MACE-MPA-0 (machine-learned potential) run on rhombohedral HfSi5N8 (#166) finished: polycrystalline shear modulus in the Voigt-Reuss-Hill approximation = 203.3 GPa, aggregate Young's modulus Y (VRH) = 485.2 GPa, C11 = 565.4 GPa, C12 = 135.4 GPa, C13 = 105.7 GPa, C33 = 549.0 GPa
DFT-PBE run on LiSr2CoN2 (P42/mnm), spins ferromagnetic finished: magnetic moment per atom = 0.3 μB per atom
DFT-PBEsol run on L12 Ni3Ge (#221) finished: mean Fermi speed = 1.632 10⁵ m/s, polycrystalline shear modulus in the Voigt-Reuss-Hill approximation = 99.02 GPa, aggregate Young's modulus Y (VRH) = 258.4 GPa, C11 = 317.6 GPa, C12 = 172.5 GPa, C44 = 121.9 GPa; vs observed: C11 263 GPa (single crystal), C12 143 GPa (single crystal), C44 103 GPa (single crystal)
GFN1-xTB (tight binding) run on trigonal HfSi5C6 (#156) finished: bulk modulus = 176 GPa
WC run on orthorhombic potassium lanthanum zirconium oxide (KLaZr2O6) (#38) finished: heat of formation = -3.4 eV/atom
DFT-PBE run on monoclinic In6AlP3Sb4 (#8), at p = 0.5 GPa finished: calculated band gap = 0.0 eV
DFT-PBEsol run on bcc V finished: density of states within about 0.2 eV of the Fermi energy = 1.714 states/eV per atom, mean Fermi speed = 4.092 10⁵ m/s
DFT-PBEsol run on trigonal copper scandium gallium oxide (Cu2ScGaO4) (#164) finished: polycrystalline shear modulus in the Voigt-Reuss-Hill approximation = 50.15 GPa, aggregate Young's modulus Y (VRH) = 135.7 GPa, C11 = 215.7 GPa, C12 = 80.71 GPa, C13 = 109.0 GPa
DFT (LDA) run on trigonal rubidium tin fluoride (Rb2SnF6) (#147) finished: calculated band gap = 4.9 eV
PET-OMat-S (machine-learned potential) run on monoclinic ordered Ga0.25Al0.75N (#8), P3m1 atomic arrangement finished: volume per atom = 11 Å3/atom
r2SCAN0 run on orthorhombic magnesium tin tantalum oxide (MgSnTa2O8) (#38) finished: calculated minimum direct energy gap = 4.868 eV
mBJ run on monoclinic MgCd5S3Te3 (#6), (001) in-plane biaxial strain of +3.6% finished: calculated band gap = 1.7 eV
HSEsol run on CaZrO3 (Pnma) finished: calculated band gap = 3.8 eV
DFT-PBE run on orthorhombic sodium bismuth sulfide (NaBiS2) (#65) finished: average electron effective mass = 0.15 m_e
PET-MAD-S 1.6 (machine-learned potential) run on rhombohedral PdCoOS (#160), (11-20) in-plane biaxial strain of -1% finished: volume per atom = 13 Å3/atom
DFT-PBE run on orthorhombic W-Mo-Cu-Al compound WMoCu3Al3 (#25), uniaxial [100] strain of +1.6%, laterally clamped finished: mean nearest-neighbour (NN) spacing = 2.638 Å, minimum first-shell distance around Al = 2.638 Å, distance from aluminum to the furthest atom in its first coordination sphere = 2.867 Å
DFT-PBEsol run on LaLuAl2O6 (P4/nbm), on the lattice of LaBiAl2O6 finished: average electron effective mass = 0.68 m_e
DFT-HSE06 run on cubic ordered In0.75Sc0.25N (#215) finished: calculated minimum direct energy gap = 1.880 eV
DFT-PBE run on hexagonal strontium chromium nitride (Sr3CrN3) (#176), +3% [0001] uniaxial strain finished: lattice constant a = 7.742 Å, cell length c = 5.410 Å, calculated density = 4.221 g/cm³, mean nearest-neighbour (NN) spacing = 2.147 Å, minimum first-shell distance around N = 1.728 Å, distance from nitrogen to the furthest atom in its first coordination sphere = 1.728 Å; vs observed: unstrained Sr3CrN3 (P63/m): a = 7.724, c = 5.249 Å (single crystal, single-crystal X-ray diffraction)
DFT-r2SCAN run on monoclinic sodium lithium niobium oxide (Na3LiNb4O12) (#5), (001) in-plane biaxial strain of -1.5% finished: distance from oxygen to the furthest atom in its first coordination sphere = 2.282 Å, strain component in the direction normal to (001) = 0.487 %
DFT-PBEsol run on ZrMoO4 (P21), +4.5% uniaxial strain along [001], other dimensions held finished: density of states within about 0.4 eV of the Fermi energy = 0.402 states/eV per atom, uniaxial tensile stress (negative in compression) = 14.95 GPa
EAM (force field) run on tetragonal Co-Ag compound Co2Ag (#139), (001) in-plane biaxial strain of -3.6% finished: strain energy per atom = 15.38 meV/atom, mean in-plane normal stress in the tension-positive convention = -5.579 GPa
DFT-PBEsol run on Nb (Im-3m) finished: lattice constant a = 3.270 Å, calculated density = 8.824 g/cm³, mean nearest-neighbour (NN) spacing = 2.832 Å, minimum first-shell distance around Nb = 2.832 Å, distance from niobium to the furthest atom in its first coordination sphere = 2.832 Å; vs observed: a = 3.3 Å (bcc, 273 K), density 8.57 g/cm³ (bc cubic, 293 K)
DFT-r2SCAN run on Sc4Se3Te3, sheet finished: mean nearest-neighbour (NN) spacing = 2.768 Å, thickness d from the bottommost to the topmost atom = 6.703 Å, lattice constant a = 3.992 Å, b-axis lattice constant = 6.903 Å, mean bond length between the Sc site and its 6 nearest neighbours = 2.827 Å
SevenNet-0 (machine-learned potential) run on monoclinic indium gallium aluminum nitride (InGaAl2N4) (#8), (001) in-plane biaxial strain of +1% finished: strain energy per atom = 2.252 meV/atom, mean in-plane normal stress in the tension-positive convention = 2.924 GPa
PET-OMat-S (machine-learned potential) run on trigonal GeSi2C2Sn (#156), (0001) in-plane biaxial strain of +0.75% finished: volume per atom = 16 Å3/atom
DFT-r2SCAN run on Co2SSe (C222), on the lattice of Fe2SSe finished: magnetic moment per atom = 0.0 μB per atom
DFT-PBEsol run on Ga2PSb (R3m), on the lattice of In2PSb (remark: without LO-TO splitting) finished: highest phonon wavenumber at q = 0 (without LO–TO splitting) = 265 1/cm
DFT (LDA) run on GeSi5 (P2/m), at 3 GPa (remark: without LO-TO splitting) finished: highest phonon wavenumber at q = 0 (without LO–TO splitting) = 529 1/cm
PBEsol+D3 run on MgZnSiO4 (I212121), +4.5% shear strain between [010] and [100] finished: calculated band gap = 3.4 eV
MACE-MPA-0 (machine-learned potential) run on tetragonal ordered Sn0.5Ge0.25Si0.25 (#115), (001) in-plane biaxial strain of -0.5% finished: volume per atom = 28 Å3/atom
DFT (LDA) run on monoclinic ordered Ga0.75Al0.25N (#6), Pm chemical order, 33% hetero-pairs (remark: doubtful: it includes the strain energy of another functional's geometry) finished: heat of formation = -1.0 eV/atom